{"compound": "normal spinel Al2NiO4", "system": "under uniaxial strain of +0.75% in the [110] direction", "method": "PET-OMat-S (machine-learned potential)", "energy relative to the unstrained cell [meV/atom]": 0.313, "uniaxial stress, positive in tension [GPa]": 1.462}
{"compound": "NbTe2", "system": "sheet", "method": "DFT (r2SCAN)", "work function [eV]": 4.74}
{"compound": "gamma AlTi", "method": "optB88-vdW", "bulk modulus [GPa]": 114, "experiment": "AlTi (γ, P4/mmm): bulk modulus = 110 GPa (298 K)"}
{"compound": "InN2Sc", "space_group": "P3m1", "system": "in the unit cell of InGaN2", "method": "PET-OMAD-S (machine-learned potential)", "bulk modulus [GPa]": 208}
{"compound": "Si4TiZr", "space_group": "F222", "system": "under uniaxial strain of -0.8% in the [010] direction", "method": "DFT (PBE)", "longest distance from Ti to its first shell of neighbours [Å]": 3.293, "mean transverse strain [%]": 0.070}
{"compound": "beta-MgCl2", "space_group": "P-3m1", "method": "PET-OMat-S+D3(BJ) (machine-learned potential)", "volume [Å³/atom]": 22.0, "experiment": "volume = 22.68 Å³/atom (diffraction)"}
{"compound": "CSn2", "space_group": "Imma", "method": "DFT (PBEsol)", "volume [Å³/atom]": 20.3}
{"compound": "delta-WN", "space_group": "P-6m2", "system": "-1% biaxial strain in the (0001) plane", "method": "DFT (PBEsol)", "density of states within about 0.2 eV of the Fermi level [states/eV per atom]": 0.490, "mean Fermi velocity [10⁵ m/s]": 7.412, "energy relative to the unstrained cell [meV/atom]": 4.629, "mean in-plane stress, positive in tension [GPa]": -7.481}
{"compound": "GaSb", "space_group": "F-43m", "system": "in the unit cell of InSb", "method": "DFT (r2SCAN)", "longitudinal speed of sound in a polycrystal [km/s]": 3.243, "transverse speed of sound in a polycrystal [km/s]": 2.271, "elastic Debye temperature [K]": 223.9, "experiment": "unstrained GaSb (cubic, F-43m): Debye temperature = 269 K (300 K)"}
{"compound": "beta-Ga2O3", "system": "+1% isotropic strain within the (100) plane", "method": "DFT (PBEsol)", "longest distance from Ga to its first shell of neighbours [Å]": 2.097, "strain normal to the (100) plane [%]": -1.235}
{"compound": "Mg5O6Zn", "space_group": "C2/m", "system": "-3% isotropic strain within the (001) plane", "method": "PBEsol+D3", "energy relative to the unstrained cell [meV/atom]": 21.63, "mean in-plane stress, positive in tension [GPa]": -12.93}
{"compound": "pyrochlore Cd2O7Ta2", "system": "+3% isotropic strain within the (110) plane", "method": "DFT (PBEsol)", "mean electron mass [m_e]": 0.30}
{"compound": "AlMoN2", "space_group": "P-3m1", "system": "under 3 GPa", "method": "PET-MAD-S 1.6 (machine-learned potential)", "volume [Å³/atom]": 9.1}
{"compound": "F4MnRb2", "space_group": "I4/mmm", "system": "+1.5% isotropic strain within the (001) plane", "method": "DFT (PBEsol)", "lattice constant a [Å]": 4.276, "lattice constant c [Å]": 13.58, "density [g/cm³]": 4.038, "mean distance to the nearest neighbour [Å]": 2.285, "shortest distance from Mn to its first shell of neighbours [Å]": 2.069, "longest distance from Mn to its first shell of neighbours [Å]": 2.138, "experiment": "unstrained F4MnRb2 (K2NiF4 type, I4/mmm): density = 3.95 g/cm³ (293 K, pycnometry); unstrained F4MnRb2 (tetragonal, I4/mmm): a = 4.25, c = 13.92 Å (X-ray powder diffraction)"}
{"compound": "Ga3Ti", "space_group": "Pm-3m", "method": "DFT (r2SCAN)", "remark": "doubtful", "mean Fermi velocity [10⁵ m/s]": 6.154}
{"compound": "Ba2ZrPbO6", "space_group": "P4/mmm", "method": "DFT (LDA)", "density [g/cm³]": 7.607, "mean distance to the nearest neighbour [Å]": 2.241, "lattice constant a [Å]": 5.900, "lattice constant c [Å]": 4.195, "mean distance from the Pb site to its 6 nearest neighbours [Å]": 2.118}
{"compound": "wurtzite GaN", "space_group": "P63mc", "system": "at 8 GPa", "method": "DFT (PBEsol)", "lattice constant a [Å]": 3.140, "lattice constant c [Å]": 5.117, "density [g/cm³]": 6.363, "mean distance to the nearest neighbour [Å]": 1.920, "shortest distance from Ga to its first shell of neighbours [Å]": 1.920, "longest distance from Ga to its first shell of neighbours [Å]": 1.926, "experiment": "GaN (hexagonal, P63mc) at ambient pressure: density = 6.1 g/cm³ (293 K); GaN (wurtzite, P63mc) at ambient pressure: a = 3.188, c = 5.183 Å"}
{"compound": "purple plague (AuAl2)", "space_group": "Fm-3m", "system": "+1.6% uniaxial strain along [001], other dimensions held", "method": "PET-OMat-S (machine-learned potential)", "remark": "without LO-TO splitting", "top optical phonon [cm-1]": 225}
{"compound": "As2Ga3P", "space_group": "Imm2", "method": "DFT (r2SCAN)", "lowest optical phonon at the zone centre (negative if imaginary) [cm⁻¹]": 83.84}
{"compound": "CdEuZn10", "space_group": "I4_1/amd", "method": "PBE+U", "lattice constant a [Å]": 10.86, "lattice constant c [Å]": 6.954}
{"compound": "CaO6PbSn2", "space_group": "P4/mmm", "method": "MACE-MPA-0 (machine-learned potential)", "elastic constant C44 [GPa]": 71.85, "Poisson's ratio (Hill average)": 0.270, "longitudinal speed of sound in a polycrystal [km/s]": 6.030, "transverse speed of sound in a polycrystal [km/s]": 3.387, "elastic Debye temperature [K]": 469.4}
{"compound": "wurtzite CSi", "system": "under uniaxial strain of +1% in the [0001] direction, other dimensions fixed", "method": "HSE06@PBE", "theoretical band gap [eV]": 3.17, "experiment": "unstrained CSi (2H, P63mc): band gap = 3.2 eV"}
{"compound": "HfO8Ti2Zr", "space_group": "C222", "system": "under uniaxial strain of -1.6% in the [001] direction", "method": "DFT (PBE)", "remark": "doubtful", "hole mass (harmonic mean over directions) [m_e]": 2.755}
{"compound": "weberite-type O7TaY3", "space_group": "C222_1", "method": "r2SCAN+rVV10", "remark": "doubtful: it includes the strain energy of another functional's geometry", "energy of formation [eV/atom]": -3.82}
{"compound": "CdO3Zn2", "space_group": "Cm", "system": "under uniaxial strain of +2.25% in the [100] direction", "method": "DFT (PBE)", "energy relative to the unstrained cell [meV/atom]": 1.762, "uniaxial stress, positive in tension [GPa]": 2.042}
{"compound": "Cd2MgSe3", "space_group": "P3m1", "system": "under uniaxial strain of +4.5% in the [1-100] direction, other dimensions fixed", "method": "r2SCAN0", "remark": "doubtful: it includes the strain energy of another functional's geometry", "energy relative to the unstrained cell [meV/atom]": 9.230}
{"compound": "OTi", "space_group": "P-6m2", "method": "DFT (LDA)", "remark": "doubtful", "density of states within about 0.2 eV of the Fermi level [states/eV per atom]": 0.036}
{"compound": "AlInNSb", "space_group": "P3m1", "method": "CHGNet 0.3.0 (machine-learned potential)", "volume [Å³/atom]": 21.8}
{"compound": "In2Sn5", "space_group": "C2/m", "system": "under uniaxial strain of +1% in the [100] direction", "method": "DFT (PBE)", "theoretical band gap [eV]": 0.00}
{"compound": "rammelsbergite (As2Ni)", "system": "+1.6% isotropic strain within the (001) plane", "method": "DFT (PBEsol)", "density of states within about 0.2 eV of the Fermi level [states/eV per atom]": 0.417, "energy relative to the unstrained cell [meV/atom]": 4.615, "mean in-plane stress, positive in tension [GPa]": 2.768}
{"compound": "GeMgO3", "space_group": "R-3", "system": "in the unit cell of MgTiO3", "method": "r2SCANh", "theoretical smallest direct gap [eV]": 4.870, "experiment": "unstrained GeMgO3 (Pbca): optical gap = 5.68 eV (polycrystal, 295 K, diffuse reflectance)"}
{"compound": "GeO4Si", "space_group": "Cmmm", "system": "under 8 GPa", "method": "DFT (PBE)", "remark": "without LO-TO splitting", "top optical phonon [cm-1]": 885}